Computed values

DFT-PBEsol run on cubic CaTiO3 in Pm-3m finished: incompressibility = 190 GPa; vs observed: CaTiO3 (Pnma): bulk modulus = 170 GPa (in situ X-ray diffraction equation of state)
SevenNet-0 (machine-learned potential) run on tetragonal NbZrTi₂O₈ (niobium zirconium titanium oxide) in I-4m2 finished: incompressibility = 172 GPa
rev-vdW-DF2 run on hexagonal phosphorus tribromide in P6₃ finished: incompressibility = 8 GPa
PBE+D3(BJ) run on KSr2AsBr2 in P-6m2 finished: incompressibility = 27 GPa
BLYP run on Cd2SeTe in P-4m2 finished: incompressibility = 35 GPa
MACE-MPA-0 (machine-learned potential) run on trigonal Al₂CS in P3m1 finished: incompressibility = 106 GPa
DFT-PBEsol run on L12 Pd₃La finished: incompressibility = 130 GPa
DFT-PBE run on fluorite-type CoSi2 in Fm-3m finished: incompressibility = 179 GPa; vs observed: CoSi2 (Fm-3m): bulk modulus = 158 GPa (298 K, 660 A film on Si(100), from fitted C11 and C12, Brillouin scattering)
MACE-MPA-0 (machine-learned potential) run on Mg2Zn3O5 in R3m finished: incompressibility = 125 GPa
DFT (LDA) run on half-Heusler NiScSb finished: incompressibility = 125 GPa
GFN1-xTB (tight binding) run on orthorhombic B₅P₄Sb in Imm2 finished: incompressibility = 153 GPa
rigid-ion Morse (force field) run on tetragonal ordered Ge₀.₂₅Sn₀.₇₅O₂ in P-4m2 finished: incompressibility = 182 GPa
AM05 run on NaMgSb in P4/nmm finished: incompressibility = 28 GPa
DFT-PBEsol run on Cd2STe in P3m1 finished: incompressibility = 48 GPa
DFT-PBE run on trigonal Mg₄S₂SeTe in P3m1 finished: incompressibility = 46 GPa
SevenNet-l3i5 (machine-learned potential) run on Sc5Al2N7 in C2/m finished: incompressibility = 206 GPa
PET-OMat-S (machine-learned potential) run on VTa3P4 in Pmm2 finished: incompressibility = 190 GPa
DFT-PBE run on cubic intermetallic Li₂PtGa in F-43m finished: incompressibility = 83 GPa
PET-OMat-S (machine-learned potential) run on MgTe in F-43m finished: incompressibility = 30 GPa
DFT-PBEsol run on orthorhombic Mg₂Sb₃AsO₁₂ in Cmm2 finished: incompressibility = 177 GPa
PBE+D3(BJ) run on t-tellurium finished: incompressibility = 38 GPa; vs observed: bulk modulus = 23 GPa (298 K)
DFT-PBEsol run on orthorhombic AlGaNSb in Pmm2 finished: incompressibility = 76 GPa
DFT-PBE run on tetragonal PbYPS in P4/mmm finished: incompressibility = 70 GPa
CHGNet 0.3.0 (machine-learned potential) run on LiTiO2 in P4/mmm finished: incompressibility = 150 GPa